Computed values

According to PET-OMAD-S (machine-learned potential), FeSi-type GaPt has a vL (polycrystal) of 4.112 km/s, an isotropic aggregate VS of 1.896 km/s and a Debye characteristic temperature from elastic data of 259.6 K. According to r²SCAN, SnAuCd in P63/mmc (remark: doubtful) has an average DOS within approximately ±0.2 eV of the Fermi level of 0.341 states/eV per atom. At the PBEsol level, AlRuWTi in F-43m shows a lattice constant a of 6.143 Å, a density of 10.31 g/cm3 and a nearest-neighbor distance averaged over all atoms of 2.660 Å. According to PBEsol, AlScN2 in R3m has an effective mass of electrons of 1.79 m₀. At the PET-MAD-S 1.6 (machine-learned potential) level, Al2BAs3 in I-4m2 ((110)-plane biaxial strain: -1.5%) shows a volume of 19.4 Å³/atom. According to PBEsol, Rh2CuAl in Pmm2 has an average DOS within approximately ±0.2 eV of the Fermi level of 0.557 states/eV per atom, a ⟨vF⟩ of 4.487 10⁵ m/s, an isotropic shear modulus μ (Hill approximation) of 90.46 GPa, an aggregate Young's modulus Y (VRH) of 237.9 GPa, a free-carrier plasma energy averaged over all directions of 5.439 eV and a product of resistivity and electron mean free path, averaged over directions of 9.339 10⁻¹⁶ Ω m². According to HSE06, Li2CN2 in I4/mmm has a calculated minimum direct energy gap of 4.925 eV. At the mBJ level, GaScYN3 in P3m1 shows an effective mass of electrons of 0.46 m₀. At the rev-vdW-DF2 level, Ge2STe in R3m (+1% biaxial strain in the (0001) plane) shows an elastic stiffness constant C33 of 41.28 GPa, an elastic stiffness constant C44 of 19.11 GPa and a VRH Poisson's ratio of 0.329. At the r²SCAN level, Sn2CuAu in P-3m1 shows a lowest Γ-point phonon frequency excluding acoustic modes (imaginary reported as negative) of 80.71 1/cm. According to PBEsol, tetragonal CsAuBr3 perovskite in I4/mmm has a density of 5.749 g/cm3, a nearest-neighbor distance averaged over all atoms of 2.744 Å, a lattice constant a of 7.643 Å and a unit cell dimension c of 11.27 Å. Measurements on CsAuBr3 (I4/mmm) find a = 7.759, c = 11.308 Å (tetragonal distorted perovskite, powder X-ray diffraction). At the PBEsol level, K4HF3 in Pm-3m shows an effective mass of electrons of 0.93 m₀. According to PET-OMAD-S (machine-learned potential), Al4Ag in I4/mmm has a volume of 16.2 Å³/atom. At the PBEsol level, ZnMgO2 in R-3m (remark: without LO-TO splitting) shows a highest phonon wavenumber at q = 0 (without LO–TO splitting) of 535 1/cm. According to r²SCAN, Nb2HfCN2 in P-3m1 has an average DOS within approximately ±0.2 eV of the Fermi level of 0.355 states/eV per atom, an isotropic shear modulus μ (Hill approximation) of 167.9 GPa, an aggregate Young's modulus Y (VRH) of 419.3 GPa, an elastic stiffness constant C11 of 484.4 GPa, an elastic stiffness constant C12 of 134.7 GPa and an elastic stiffness constant C13 of 200.4 GPa. According to HSEsol, rock-salt BaTe in Fm-3m (-0.75% uniaxial strain along [110]) has a calculated minimum direct energy gap of 2.565 eV. According to WC, W2GeSi in P-6m2 has an average DOS within approximately ±0.2 eV of the Fermi level of 0.326 states/eV per atom and a ⟨vF⟩ of 4.552 10⁵ m/s. At the PBEsol level, wurtzite BP in P63mc shows a volume of 11.6 Å³/atom. In the lab, BP (F-43m) shows a volume of 11.77 Å³/atom (diffraction). At the PBE level, rock-salt KI (remark: without LO-TO splitting) shows a highest phonon wavenumber at q = 0 (without LO–TO splitting) of 90 1/cm. When KI (Fm-3m) is measured, the highest zone-centre phonon is 101 cm⁻¹ (film, far-infrared transmission). According to MS2, fcc Ba has an average DOS within approximately ±0.2 eV of the Fermi level of 1.644 states/eV per atom and a ⟨vF⟩ of 2.269 10⁵ m/s. According to r²SCAN, TaZr2C3 in P-3m1 has an average DOS within approximately ±0.2 eV of the Fermi level of 0.233 states/eV per atom, a free-carrier plasma energy averaged over all directions of 5.205 eV, an unscreened plasma energy in the basal plane of 5.211 eV, an intraband plasma frequency ωp (E ∥ c) of 5.192 eV, a product of resistivity and electron mean free path, averaged over directions of 13.55 10⁻¹⁶ Ω m² and a basal-plane ρλ of 13.48 10⁻¹⁶ Ω m². According to PBEsol, wurtzite AlN in P63mc (at 8 GPa) has a calculated minimum direct energy gap of 4.414 eV. In the lab, AlN (2H, P63mc) at ambient pressure shows a band gap of 6.2 eV (direct). According to PBE, Ti in Fm-3m has an average DOS within approximately ±0.2 eV of the Fermi level of 1.629 states/eV per atom and a ⟨vF⟩ of 3.583 10⁵ m/s. According to PET-OMAD-S (machine-learned potential), B20 AlPd has a vL (polycrystal) of 5.544 km/s, an isotropic aggregate VS of 2.920 km/s and a Debye characteristic temperature from elastic data of 401.1 K. At the rSCAN level, wurtzite SiGe ((0001)-plane biaxial strain: +3.6%) (remark: doubtful: the gap is so narrow that the bands may be crossed or inverted) shows a calculated minimum direct energy gap of 0.114 eV. At the BKS (force field) level, α-cristobalite SiO2 in P41212 shows a volume of 13.2 Å³/atom. Measurements on it find a volume of 14.35 Å³/atom (diffraction). At the PBEsol level, V in Im-3m shows a volume of 12.9 Å³/atom. As measured, it has a volume of 13.94 Å³/atom (diffraction). At the revPBE+D3(BJ)+SOC level, cubic Li3Sb shows an effective mass of electrons of 0.37 m₀. According to PET-OMAD-S+D3(BJ) (machine-learned potential), half-Heusler ScNiSb in F-43m has a volume of 17.6 Å³/atom. At the PBE level, Ti2AlC MAX phase in P63/mmc (+1.5% biaxial strain in the (0001) plane) shows an average DOS within approximately ±0.2 eV of the Fermi level of 0.343 states/eV per atom, an elastic strain energy of 6.316 meV per atom and a half-trace of the in-plane stress tensor (compression negative) of 4.788 GPa. According to PBEsol, Pb3Al in Pm-3m (remark: doubtful) has a Debye characteristic temperature from elastic data of 107.5 K. At the PBEsol level, GaPtLi2 in F-43m shows a volume of 13.4 Å³/atom. As measured, it has a volume of 13.97 Å³/atom (diffraction).